Calculated properties

Within HSE, Fe$_2$K$_6$O$_5$ (space group #8) (uniaxially strained by +0.8% along [001]) is found to have a net spin moment of 0.00 μB/atom.
Within GGA-PBEsol, NbMnCdZnO$_6$ (space group #1) ((001)-layered antiferromagnetic order) is found to have a net spin moment of 0.00 μB/atom.
Within GGA-PBEsol, Ni$_2$USi$_2$ (space group #129) is found to have a net spin moment of 0.31 μB/atom.
Within r2SCAN+rVV10, monoclinic Ta2CrFeRu2 (space group C2/m) (+4.5% uniaxial deformation along [100]) (remark: doubtful) is found to have a net spin moment of 0.12 μB/atom.
Within r²SCAN, Rh5Cu4 (space group I4/mmm) (on the lattice of Rh5Pt4) is found to have a net spin moment of 0.59 μB/atom.
Within HSE, MoGd$_2$O$_2$ (space group #139) (in the Gd$_2$BiO$_2$ lattice) is found to have a net spin moment of 3.61 μB/atom.
Within GGA-PBEsol, CoPt2Zn (space group P4mm) is found to have a net spin moment of 0.46 μB/atom.
RhCoCuF$_6$ (space group #149) was studied in PBEsol+U, where its net spin moment equals 0.33 μB/atom.
Al4 Fe1 Ni1 Ru2 (space group P4mm) was studied in HSE, where its net spin moment equals 0.32 μB/atom.
Within r²SCAN, Ti5Cu6Al (space group Immm) (+1.6% biaxial strain in the (010) plane, other dimensions held) is found to have a net spin moment of 0.38 μB/atom.
Within LDA, BaInVF6 (space group P3m1) (spins 120° spiral) is found to have a net spin moment of 0.00 μB/atom.
Within PBEsol+SOC, TiMo$_2$S$_6$ (space group #162) (in the Hf$_2$TiS$_6$ lattice) is found to have a net spin moment of 0.08 μB/atom.
Within r2SCAN+rVV10, AgFeO$_4$ (space group #82) ((100)-plane biaxial strain: +1.6%) is found to have a net spin moment of 0.18 μB/atom.
Within AM05, Ru$_2$LaKO$_6$ (space group #123) (remark: doubtful) is found to have a net spin moment of 0.02 μB/atom.
Within v2-sregTM, Ga$_3$Mn$_2$ (space group #164) ((0001)-plane biaxial strain: -1.2%) is found to have a net spin moment of 0.71 μB/atom.
Measurements on unstrained RbCrS2O8 (P-3) find a saturation moment per atom of 0.25 μB (powder, 1.8 K, magnetisation against field). RbCrS2O8 (space group P-3) (+3.6% shear strain between [0001] and [1-100]) was studied in PBEsol+SOC, where its net spin moment equals 0.25 μB/atom.
Within v2-sregTM, Al$_2$CoFe$_4$ (space group #166) is found to have a net spin moment of 1.21 μB/atom.
InCo$_6$Fe$_5$ (space group #71) ((001)-plane biaxial strain: +1.6%) was studied in r²SCAN, where its net spin moment equals 2.08 μB/atom.
MoTiZrO$_6$ (space group #8) was studied in LDA, where its net spin moment equals 0.21 μB/atom.
Al$_2$RhFe (space group #123) (in the FeCoAl$_2$ lattice) was studied in r²SCAN, where its net spin moment equals 0.07 μB/atom.
Within LDA, In$_2$Pu (space group #227) is found to have a net spin moment of 1.92 μB/atom.
Co3PtN (space group P-4m2) was studied in r²SCAN (remark: not the ground state), where its net spin moment equals 0.00 μB/atom.
When FePt (L1_0, P4/mmm) is measured, the saturation moment per atom is 1.7 μB (approximate value, magnetometry). FePt (iron platinum) (space group #51) was studied in HSE, where its net spin moment equals 0.00 μB/atom.
Within GGA-PBEsol, Pt$_5$Cr (space group #6) (uniaxially strained by -1.2% along [010]) is found to have a net spin moment of 0.00 μB/atom.
Co$_2$IrTi$_3$ (space group #164) (uniaxially strained by +3% along [1$\bar{1}$00], zero transverse strain) was studied in r²SCAN, where its net spin moment equals 0.44 μB/atom.
Within optPBE-vdW, ZnFe$_3$ (space group #139) is found to have a net spin moment of 1.76 μB/atom.
ZnMnLa$_2$As$_2$S$_2$ (space group #115) ((100)-plane biaxial strain: -0.5%) was studied in HSEsol, where its net spin moment equals 0.00 μB/atom.
Within rVV10, IrMnO$_4$ (space group #10) is found to have a net spin moment of 0.36 μB/atom.
V3PO7 (space group R3m) (spins 120° order) was studied in LDA+U, where its net spin moment equals 0.00 μB/atom.
Experiment gives Co (P63/mmc) a saturation moment per atom of 1.72 μB (bulk). Within PBEsol+SOC, hcp cobalt (space group #194) is found to have a net spin moment of 1.54 μB/atom.
Within WC, Zr2Mn6B (space group Fm-3m) (spins parallel) is found to have a net spin moment of 1.23 μB/atom.
Mg2GdAg (space group I4/mmm) (at 3 GPa) was studied in HSE, where its net spin moment equals 0.00 μB/atom.